DFT results

formula, space group, system, theory, remark, result, lab value
LiHfRhSn, F-43m, -, LDA, -, mean electron effective mass 2.84 electron masses, -
KNaZrCl6, I-4, -, LDA, -, formation energy -2.2 eV per atom, -
MgBeSn2As4, I-4, -, PET-OMAD-S (machine-learned potential), -, volume 25 Å³ per atom, -
tetragonal SrCaO2, P4/mmm, under an applied pressure of 6 GPa, r²SCAN-L, -, volume 15 Å³ per atom, -
orthorhombic CsMgAgS2, Cmme, "+3% equibiaxial strain in (010), other strain components zero", r2SCAN, -, lowest optical phonon at the zone centre (negative if imaginary) 26.08 cm⁻¹, -
BaAl2O4, P6322, -0.75% uniaxial strain along [1-100], rigid-ion Morse (force field), without LO-TO splitting, highest zone-center phonon frequency 909 cm⁻¹, -
Li3BN2, P42/mnm, -, SOGGA, -, volume 9 Å³ per atom, volume = 9.45 Å³/atom (diffraction)
trigonal HfZr2O6, P-31m, -, LDA, -, calculated smallest direct gap 3.563 eV, -
tetragonal Zr2NbAuN, P4/mmm, -, PBEsol, -, calculated band gap 0.0 eV, -
Co5Ge, P2/m, -, HSE06, -, density of states within about 0.4 eV of the Fermi level 0.328 states/eV per atom; spin polarisation near the Fermi level -21.29 %; largest spin moment on one atom 1.882 μB, -
PbTe, P63/mmc, -0.8% uniaxial strain along [11-20], MS2, -, "energy relative to the unstrained cell 0.230 meV/atom; uniaxial stress, positive in tension -0.254 GPa", -
monoclinic IrRhPt10, C2/m, -, r²SCAN-L, -, volume 15 Å³ per atom, -
orthorhombic ScNiC2, Amm2, -, PBEsol, -, bulk modulus 187 GPa, -
monoclinic Sr4CdHgAs4, Cm, -, PBEsol, -, lowest optical phonon at the zone centre (negative if imaginary) 50.65 cm⁻¹, -
wurtzite boron phosphide, -, uniaxial strain ε = +0.8% along [0001], r2SCAN, -, lattice constant a 3.187 Å; lattice constant c 5.332 Å; density 2.959 g/cm³; mean distance to the nearest neighbour 1.959 Å; shortest distance from B to its first shell of neighbours 1.959 Å; longest distance from B to its first shell of neighbours 1.993 Å, "unstrained BP (sphalerite, F-43m): density = 2.9 g/cm³ (low-temperature form)"
CrMoNi8, P4/m, -, HSE06, -, formation energy 0.3 eV per atom, -
Fr2RbBiF6, Fm-3m, -, HSE12, -, mean electron effective mass 1.26 electron masses, -
trigonal LiInTe2 (lithium indium telluride), P-3m1, uniaxial strain ε = -0.75% along [11-20], r²SCAN+rVV10, -, "energy relative to the unstrained cell 0.274 meV/atom; uniaxial stress, positive in tension -0.444 GPa", -
tetragonal Y4ZnSi3, P4/mmm, -, LDA (VWN), -, density of states within about 0.2 eV of the Fermi level 0.811 states/eV per atom, -
orthorhombic Sc2Co3PtAg2, Fmmm, -, PET-OMat-S (machine-learned potential), -, shear modulus (Hill average) 59.06 GPa; Young's modulus (Hill average) 153.3 GPa; highest zone-centre vibration of the computed cell 270.1 cm⁻¹; Poisson's ratio (Hill average) 0.297; longitudinal speed of sound in a polycrystal 4.700 km/s; transverse speed of sound in a polycrystal 2.524 km/s, -
monoclinic SrSe4, C2/c, -, OFR2, -, mean electron effective mass 0.28 electron masses, -
brownmillerite Sr2In2O5, -, (100) in-plane biaxial strain of +1.2%, r2SCAN, -, static dielectric constant 13, -
tetragonal Rb2Li2SSe, P4mm, -, PET-OMat-S (machine-learned potential), -, formation energy -1.2 eV per atom, -
monoclinic InGaPSb, Cc, -, BEEF-vdW, -, volume 28 Å³ per atom, -